When LiAg2SbSe4 [I-4] is calculated with PET-MAD-S 1.6 (machine-learned potential) (remark: without LO-TO splitting), the highest-frequency Γ mode without LO–TO splitting is 349 cm-1.
When FePt4Ni4 [I4/mmm, No. 139] (-1.6% uniaxial strain along [100]) is calculated with PBEsol+DMFT, the largest lasting magnetic moment of any d shell in the paramagnetic regime is 2.726 μB and the maximum short-time (τ = 0) d-shell moment is 2.913 μB.
We ran HSE03 on Ag2CdSiS3Te [Cm, No. 8] (+2.4% biaxial strain in the (001) plane) and found that its calculated min. direct gap is 1.430 eV.
We ran PET-OMAD-S (machine-learned potential) on Mo3VSe8 [Imm2, No. 44] (remark: doubtful: it includes the strain energy of another functional's geometry) and found that its formation energy is -0.73 eV/atom.
We ran SCAN+rVV10 on NaH2I [P21/m] and found that its calculated band-gap energy is 5.22 eV.
We ran HSE06 on CaGa2Se2Te2 [Cccm, No. 66] (+2.4% biaxial strain in the (001) plane) and found that its calculated band-gap energy is 1.76 eV.
We ran PBEsol on Au2InSn [R-3m] and found that its density of electronic states g(E) within roughly 0.2 eV on either side of the Fermi level is 0.416 states/eV per atom, its ⟨v_F⟩ is 11.65 10⁵ m/s and its E − E(Pmmn) is 86.16 meV per atom.
We ran PBEsol on CaZrN2 [I4_1/amd, No. 141] and found that its formation energy is -1.58 eV/atom.
We ran HSE06 on Ag3AsO4 (silver orthoarsenate) [R3c, No. 161] (+0.5% uniaxial strain along [11-20]) and found that its average volume per atom is 14.8 Å^3/atom. In the lab, unstrained Ag3AsO4 (P-43n) shows a volume of 14.31 Å³/atom (diffraction).
When Si2HCl5 [P2_1/c, No. 14] (at 1.5 GPa) is calculated with rVV10 (remark: doubtful), the electron band mass is 2.02 m_e.
We ran r²SCAN on stannite-type Cu2HgSiTe4 (+1% uniaxial strain along [100]) and found that its energy relative to the unstrained structure is 0.356 meV per atom and its uniaxial stress σ (positive in tension) is 0.429 GPa.
We ran LDA (VWN) on PtNi2 [P-3m1, No. 164] and found that its net magnetic moment μ is 0.50 μB per atom.
We ran PET-OMat-S (machine-learned potential) on V2NbB4 [Immm] (remark: without LO-TO splitting) and found that its highest-frequency Γ mode without LO–TO splitting is 772 cm-1.
When TiPdGe [P-62m, No. 189] (+1.6% uniaxial strain along [0001]) is calculated with HSE06, the calculated band-gap energy is 0.00 eV.
We ran PBEsol on NbWAl6 [C2/m, No. 12] and found that its lattice constant a is 9.218 Å, its lattice constant b is 3.862 Å, its cell parameter along the c axis is 7.534 Å, its ρ is 5.953 g/cm^3, its average nearest-neighbor distance is 2.685 Å and its conventional unit cell angle β is 114.1 degrees.
When SrScS2 [Imma, No. 74] (C2/m order) is calculated with HISS, the density of electronic states g(E) within roughly 0.4 eV on either side of the Fermi level is 0.320 states/eV per atom.